{"compound": "Y6AlC2Pb", "space_group": "P4/mmm", "method": "PBE", "N(EF) [states/eV per atom]": 0.311}
{"compound": "gallium phosphide", "method": "PBE", "Voigt–Reuss–Hill shear modulus [GPa]": 50.77, "Hill-averaged Young's modulus [GPa]": 124.7, "stiffness matrix element C11 [GPa]": 124.7, "stiffness matrix element C12 [GPa]": 52.47, "stiffness matrix element C44 [GPa]": 63.76, "measured": "shear modulus = 56 GPa (polycrystal, 298 K), Young's modulus = 142 GPa, C11 = 140.5 GPa (cubic), C12 = 65.2 GPa (zinc blende), C44 = 70.33 GPa (single crystal, 300 K)"}
{"compound": "Fe7CoNi6", "space_group": "P4/mmm", "system": "+2.4% uniaxial strain along [001]", "method": "MACE-MPA-0 (machine-learned potential)", "mean atomic volume [A^3/atom]": 11.5}
{"compound": "CsCl-type lithium auride", "space_group": "Pm-3m", "method": "PBE", "DOS near EF (about ±0.2 eV) [states/eV per atom]": 0.244, "Fermi-surface average of vF [10⁵ m/s]": 11.09}
{"compound": "InAlPSb", "space_group": "P3m1", "method": "MACE-MPA-0 (machine-learned potential)", "stiffness matrix element C44 [GPa]": 20.87, "Poisson's ratio (Hill)": 0.336, "empirical Vickers hardness estimate [GPa]": 3.266, "aggregate compressional wave velocity VP [km/s]": 4.443, "polycrystalline transverse sound velocity [km/s]": 2.207, "Debye temperature ΘD from the average sound velocity [K]": 244.2}
{"compound": "alpha-nickel(II) sulfide", "system": "(0001)-plane biaxial strain: -1.2%", "method": "PET-OMat-S (machine-learned potential)", "mean atomic volume [A^3/atom]": 13.2, "measured": "unstrained NiS (P63/mmc): volume = 13.71 Å³/atom (300 K, diffraction)"}
{"compound": "RuCoNi2", "space_group": "Cc", "system": "+2.4% uniaxial strain along [100]", "method": "SevenNet-l3i5 (machine-learned potential)", "strain energy [meV/atom]": 4.420, "applied uniaxial stress (σ > 0 for tension) [GPa]": 4.853}
{"compound": "WMo3N4", "space_group": "P63mc", "system": "(0001)-plane biaxial strain: +2%", "method": "PBEsol", "DOS near EF (about ±0.4 eV) [states/eV per atom]": 0.390, "strain energy [meV/atom]": 14.98, "average in-plane normal stress (+ tensile, − compressive) [GPa]": 11.33}
{"compound": "wurtzite mercury telluride", "space_group": "P63mc", "method": "r2SCAN", "E_f [eV/atom]": -0.19, "measured": "HgTe (cubic, F-43m): formation enthalpy = -32.2 kJ/mol, or -0.167 eV/atom (298 K)"}
{"compound": "CuSbOSe", "space_group": "R3m", "method": "WC", "lowest q = 0 optical phonon frequency ν_opt (minus sign if imaginary) [cm⁻¹]": 41.58}
{"compound": "tellurium-I", "system": "(10-10)-plane biaxial strain: +1.5%", "method": "SevenNet-0+D3(BJ) (machine-learned potential)", "remark": "doubtful", "lowest q = 0 optical phonon frequency ν_opt (minus sign if imaginary) [cm⁻¹]": 37.01}
{"compound": "Sr2HfZrO6", "space_group": "P21/c", "system": "+2.4% (001) biaxial strain, out-of-plane dimension fixed", "method": "LDA", "remark": "doubtful", "harmonic mean of the directional hole effective masses [m_e]": 3.721}